GaSeF (space group R3m) (at 6 GPa) was studied in PET-OMAD-S+D3(BJ) (machine-learned potential) (remark: without LO-TO splitting), where its highest zone-center phonon equals 609 cm-1.
Within SevenNet-0 (machine-learned potential), SrAgP (space group P-6m2) (remark: without LO-TO splitting) is found to have a highest zone-center phonon of 210 cm-1.
ZrCdGa2 (space group P4/mmm, No. 123) was studied in SevenNet-l3i5 (machine-learned potential) (remark: without LO-TO splitting), where its highest zone-center phonon equals 171 cm-1.
Experiment gives unstrained BiFeO3 (rhombohedral R3c) a highest zone-centre phonon of 525 cm⁻¹ (bulk sample, E mode, Raman spectroscopy). Within MACE-MPA-0 (machine-learned potential), rhombohedral BiFeO3 (-0.5% axial strain in the [0001] direction) (remark: without LO-TO splitting) is found to have a highest zone-center phonon of 553 cm-1.
NaRb4NBr2 (space group R-3m) was studied in MACE-MPA-0 (machine-learned potential) (remark: doubtful: it relaxed to a cell whose proportions differ from the given one's by over 8%; without LO-TO splitting), where its highest zone-center phonon equals 271 cm-1.
Within DFT-PBEsol, B2CTe (space group I-42d) (remark: without LO-TO splitting) is found to have a highest zone-center phonon of 874 cm-1.
GaAlPAs (space group R3m, No. 160) (-3% strain along [0001], no Poisson relaxation) was studied in GFN1-xTB (tight binding) (remark: without LO-TO splitting), where its highest zone-center phonon equals 417 cm-1.
Within DFT-r2SCAN, ordered Sn0.25Si0.75 (space group R-3m, No. 166) (+1.5% biaxial strain parallel to (0001)) (remark: without LO-TO splitting) is found to have a highest zone-center phonon of 485 cm-1.
Within PET-MAD-S 1.6 (machine-learned potential), TaRu3Al2 (space group P4/mmm, No. 123) (lattice fixed to that of TaRu3In2) (remark: without LO-TO splitting) is found to have a highest zone-center phonon of 296 cm-1.
chalcopyrite AgTlSe2 was studied in DFT-PBEsol (remark: without LO-TO splitting), where its highest zone-center phonon equals 177 cm-1.
Hf2Mo2CN3 (space group P4/mmm, No. 123) was studied in DFT-PBEsol (remark: without LO-TO splitting), where its highest zone-center phonon equals 638 cm-1.
Ba2AuAs (space group Fm-3m, No. 225) was studied in DFT-PBEsol (remark: without LO-TO splitting), where its highest zone-center phonon equals 107 cm-1.
When Li3AsO4 (Pnma) is measured, the highest zone-centre phonon is 888 cm⁻¹ (powder, infrared absorption). Within GAM, Li3AsO4 (space group I-42m, No. 121) (remark: without LO-TO splitting) is found to have a highest zone-center phonon of 783 cm-1.
Within DFT-HSE06, FrRbTiCl6 (space group F-43m, No. 216) (lattice fixed to that of FrCsTiCl6) (remark: without LO-TO splitting) is found to have a highest zone-center phonon of 326 cm-1.
Within DFT-HSE06, Ag2BiGaS4 (space group I-4, No. 82) (remark: without LO-TO splitting) is found to have a highest zone-center phonon of 334 cm-1.
Within EAM (force field), CoPd7 (space group Fm-3m, No. 225) (remark: without LO-TO splitting) is found to have a highest zone-center phonon of 230 cm-1.
In experiments on unstrained GaSe0.75S0.25 (alloy, P-6m2), the highest zone-centre phonon is 324.9 cm⁻¹ (300 K, Raman scattering). Within r2SCAN+D3(BJ), ordered GaSe0.75S0.25 (space group P63mc, No. 186) ((0001) biaxial strain, ε∥ = +2.4%, ε⊥ = 0) (remark: without LO-TO splitting) is found to have a highest zone-center phonon of 318 cm-1.
Measurements on unstrained NiTiO3 (R-3) find a highest zone-centre phonon of 705 cm⁻¹ (powder, Raman spectroscopy). Within DFT-r2SCAN, ilmenite NiTiO3 (space group R-3, No. 148) (-0.5% axial strain in the [0001] direction) (remark: not the ground state; without LO-TO splitting) is found to have a highest zone-center phonon of 696 cm-1.
D022 VAl3 (-1.6% axial strain in the [100] direction) was studied in DFT-PBEsol (remark: without LO-TO splitting), where its highest zone-center phonon equals 400 cm-1.
Within DFT-PBEsol, ZrNi6Si4 (space group P-6m2, No. 187) (remark: without LO-TO splitting) is found to have a highest zone-center phonon of 432 cm-1.
Within PET-OMAD-S (machine-learned potential), InAl4N2As3 (space group I-4m2, No. 119) (lattice fixed to that of GaAl4N2As3) (remark: without LO-TO splitting) is found to have a highest zone-center phonon of 529 cm-1.
SnCoGe (space group F-43m) was studied in DFT-r2SCAN (remark: without LO-TO splitting), where its highest zone-center phonon equals 205 cm-1.
Ga3Al2N2P3 (space group I-4m2) was studied in PET-MAD-S 1.6 (machine-learned potential) (remark: without LO-TO splitting), where its highest zone-center phonon equals 592 cm-1.
Within DFT-PBEsol, ScMgPt2Al (space group I-4m2, No. 119) (remark: without LO-TO splitting) is found to have a highest zone-center phonon of 411 cm-1.